{"formula": "B1 barium sulfide", "case": "at 1 gigapascals", "xc": "PBEsol", "average volume per atom [Å³/atom]": 31, "measured": "BaS (Fm-3m) at ambient pressure: volume = 32.58 Å³/atom (diffraction)"}
{"formula": "cubic Pd (palladium)", "sg": "Fm-3m", "case": "at 2 gigapascals", "xc": "GFN1-xTB (tight binding)", "average volume per atom [Å³/atom]": 16, "measured": "Pd (Fm-3m) at ambient pressure: volume = 14.71 Å³/atom (diffraction)"}